DFT results

We ran GGA-PBEsol on rhombohedral ordered Mg0.4Zn0.6Se0.4Te0.6 (R3m, no. 160) and found that its effective mass of electrons is 0.12 m_0.
When a two-dimensional crystal of WTaS3Se (+2% uniaxial strain in its plane, at right angles to a shortest lattice vector, other dimensions held) is calculated with GGA-PBE, the near-Fermi-level density of states (DOS, window half-width ≈ 0.2 eV) is 0.465 states/eV per atom, the E(ε) − E(0) is 4.417 meV per atom and the 2D uniaxial stress σ (positive in tension) is 2.299 N/m.
We ran GGA-PBEsol on rhombohedral AlZnScO4 (R3m, no. 160) and found that its volume is 11 Å3/atom.
When NaLiMg2F6 (Amm2) is calculated with MS2, the effective mass of electrons is 0.57 m_0.
When trigonal Mg2LaGe2 (P-3m1, no. 164) is calculated with PET-OMat-S (machine-learned potential), the B_0 is 51 GPa.
When trigonal PdCo (P3m1, no. 156) (+0.75% uniaxial strain along [1-100]) is calculated with EAM (force field), the E(ε) − E(0) is 0.387 meV per atom and the uniaxial stress (tension positive) is 1.257 GPa.
We ran GFN1-xTB (tight binding) on trigonal AlIn5P4As2 (P3m1, no. 156) and found that its B_0 is 64 GPa.
We ran WC on cubic NiLi (Pm-3m, no. 221) (remark: doubtful) and found that its mean Fermi speed is 3.424 10⁵ m/s.
When monoclinic TiHf2S6 (C2/m, no. 12) is calculated with rev-vdW-DF2, the directionally averaged hole effective mass (harmonic mean) is 0.620 m_0.
When cubic GdSc (Pm-3m, no. 221) is calculated with LDA (remark: not the ground state), the magnetic moment is 3.5 Bohr magnetons per atom.
We ran r²SCAN+SOC on orthorhombic Ti2NbHfSi4 (Pmmm, no. 47) (at 6 GPa) and found that its near-Fermi-level density of states (DOS, window half-width ≈ 0.2 eV) is 0.496 states/eV per atom.
When tetragonal NbLaSe4 (P-4m2, no. 115) is calculated with PET-MAD-S 1.6 (machine-learned potential), the volume is 26 Å3/atom.
When monoclinic ordered CuIn0.5Ga0.5O2 (P2/m, no. 10) (-3% uniaxial strain along [100], other dimensions held) is calculated with PET-MAD-S 1.6 (machine-learned potential), the E(ε) − E(0) is 7.893 meV per atom and the uniaxial stress (tension positive) is -7.087 GPa.
We ran PET-OMat-S (machine-learned potential) on hexagonal WC (P63mc, no. 186) and found that its volume is 13 Å3/atom. As measured, WC (P-6m2) has a volume of 10.32 Å³/atom (diffraction).
When monoclinic Nb2VN3 (C2/m, no. 12) is calculated with GGA-PBE (remark: doubtful: it includes the strain energy of another functional's geometry), the enthalpy of formation is -1.0 eV per atom.
We ran LDA on PbCl2-type CaF2 and found that its effective mass of electrons is 0.53 m_0.